{"compound": "2H-WTe2", "space_group": "P63/mmc", "system": "Sb substituting for Te, 1 in 16", "method": "r2SCAN+rVV10", "lattice constant a [Å]": 3.557, "unit cell dimension c [Å]": 13.97, "doped-site bond distance d_avg, averaged over the 3 nearest neighbours [Å]": 2.735, "ΔV_atom/V_atom [%]": -1.257}
{"compound": "monoclinic ordered Rb₀.₅K₀.₅BiO₂", "space_group": "C2", "system": "(100) surface, 6.5 Å film", "method": "HSE06", "specific surface energy [J m⁻²]": 0.36}
{"compound": "spinel Sn₃N₄", "space_group": "Fd3̄m", "method": "r2SCAN", "computed bandgap [eV]": 0.92, "observed": "band gap = 1.6 eV (powder, soft X-ray absorption and emission spectroscopy)"}
{"compound": "monoclinic AgAuS₂", "space_group": "C2/m", "system": "(010) surface, 5.4 Å film", "method": "HSE06", "computed bandgap [eV]": 0.00}
{"compound": "monoclinic Ba₂Cu₄Zn₅", "space_group": "C2/m", "method": "rev-vdW-DF2", "near-Fermi-level density of states (DOS, window half-width ≈ 0.4 eV) [states/eV per atom]": 0.451}
{"compound": "rhombohedral AgCuF₆", "space_group": "R3̄", "system": "(101̄0) surface, 4.5 Å film", "method": "PBEsol", "specific surface energy [J m⁻²]": 0.35}
{"compound": "tetragonal MoRu₂Al", "space_group": "P4/mmm", "method": "PBEsol", "remark": "without LO-TO splitting", "highest-frequency Γ mode without LO–TO splitting [cm-1]": 351}
{"compound": "Co2Pt3", "space_group": "I4/mmm", "system": "(110) surface, 3.8 Å film", "method": "HSE12s", "computed bandgap [eV]": 0.00}
{"compound": "MoSi2-type Au₂Al", "system": "Cr_{Al}, 1 in 9", "method": "HSE06", "near-Fermi-level density of states (DOS, window half-width ≈ 0.4 eV) [states/eV per atom]": 0.222, "spin polarization near the Fermi level [%]": 5.45, "total spin magnetic moment of the cell [μB]": 3.721, "maximum local spin moment [μB]": 3.807}
{"compound": "cubic MnRuCoSi", "space_group": "F4̄3m", "system": "(110) surface, 4.0 Å film", "method": "r2SCAN", "remark": "doubtful: it includes the strain energy of another functional's geometry", "specific surface energy [J m⁻²]": 2.23}
{"compound": "SnGe2C2Si7", "space_group": "Cm", "method": "PET-OMat-S (machine-learned potential)", "longitudinal wave velocity of the polycrystalline aggregate [km s⁻¹]": 6.604, "speed of sound (shear waves, polycrystal) [km s⁻¹]": 3.799, "Debye temperature from elastic constants [K]": 480.3}
{"compound": "In4Al3P2As5", "space_group": "Cm", "method": "HSE06", "computed largest energy gap near the Fermi level [eV]": 1.244, "computed E_gap (HOMO-LUMO) [eV]": 1.244}
{"compound": "Y3Sc2In3N8", "space_group": "Cm", "system": "Zr substituting for Sc (site 2 of 2), 1 in 4", "method": "PBEsol", "computed largest energy gap near the Fermi level [eV]": 0.838, "computed E_gap (HOMO-LUMO) [eV]": 0.000}
{"compound": "tetragonal Pd₄As", "space_group": "P4̄2₁c", "system": "(001) surface, 11.3 Å film", "method": "HSEsol", "computed bandgap [eV]": 0.00}
{"compound": "rhombohedral Zr₃S₂Se₄", "space_group": "R3", "method": "SOGGA11", "hole effective mass (harmonic mean over directions) [m₀]": 0.317}
{"compound": "orthorhombic WSSe", "space_group": "Pmma", "system": "isolated sheet, 2 layers", "method": "r2SCAN+D3(BJ)", "electron band mass [m₀]": 0.42}